{"formula": "Ti2CGe MAX phase", "sg": "P63/mmc, No. 194", "case": "-2.25% uniaxial strain along [0001], other dimensions held", "xc": "DFT-PBE", "remark": "doubtful", "density of states at the Fermi energy [states/eV per atom]": 0.390}
{"formula": "ScAuNAs", "sg": "R3m, No. 160", "case": "at 3 GPa", "xc": "DFT-PBEsol", "density of states at the Fermi energy [states/eV per atom]": 0.555, "mean Fermi velocity ⟨vF⟩ [10⁵ m/s]": 5.216}
{"formula": "monoclinic NbTe2", "sg": "C2/m, No. 12", "xc": "PBE+D3(BJ)", "density of states at the Fermi energy [states/eV per atom]": 0.405}
{"formula": "Ti6BSi2", "sg": "P-62m, No. 189", "case": "+1.5% shear strain between [1-100] and [0001]", "xc": "AM05", "density of states at the Fermi energy [states/eV per atom]": 0.607}
{"formula": "YNbC2", "sg": "R-3m", "xc": "DFT-PBE", "density of states at the Fermi energy [states/eV per atom]": 0.173, "mean Fermi velocity ⟨vF⟩ [10⁵ m/s]": 5.041}
{"formula": "Rh", "sg": "Fm-3m", "xc": "DFT (LDA)", "density of states at the Fermi energy [states/eV per atom]": 1.226, "mean Fermi velocity ⟨vF⟩ [10⁵ m/s]": 6.417, "arithmetic mean of the Voigt and Reuss shear moduli [GPa]": 183.8, "Young's modulus (Voigt–Reuss–Hill average) [GPa]": 462.5, "stiffness matrix element C11 [GPa]": 503.1, "stiffness matrix element C12 [GPa]": 227.1, "measured": "shear modulus 153 GPa, Young's modulus 372 GPa (fcc), C11 412.6 GPa (single crystal, 300 K), C12 194 GPa (fcc, 300 K)"}
{"formula": "NiAs-type PtSn", "sg": "P63/mmc", "xc": "DFT-PBE", "density of states at the Fermi energy [states/eV per atom]": 0.386, "mean Fermi velocity ⟨vF⟩ [10⁵ m/s]": 9.442}
{"formula": "InGaNAs", "sg": "R3m, No. 160", "xc": "RPBE", "density of states at the Fermi energy [states/eV per atom]": 0.113}
{"formula": "Ta2Si", "sg": "I4/mcm, No. 140", "xc": "DFT-PBE", "density of states at the Fermi energy [states/eV per atom]": 0.526}
{"formula": "Ba2HgFeS4", "sg": "P4/mmm", "case": "+1% biaxial strain in the (110) plane", "xc": "DFT-PBEsol", "density of states at the Fermi energy [states/eV per atom]": 0.318, "spin polarization near EF [%]": -76.70, "largest on-site spin moment [μ_B]": 2.738, "E_strained − E_unstrained [meV per atom]": 1.225, "average in-plane normal stress (+ tensile, − compressive) [GPa]": 0.718}
{"formula": "Cs2AuTiF6", "sg": "Fm-3m, No. 225", "case": "at 3 GPa", "xc": "DFT (LDA)", "density of states at the Fermi energy [states/eV per atom]": 0.566}
{"formula": "Mn", "sg": "Im-3m, No. 229", "xc": "DFT-PBEsol", "density of states at the Fermi energy [states/eV per atom]": 2.115, "mean Fermi velocity ⟨vF⟩ [10⁵ m/s]": 3.275}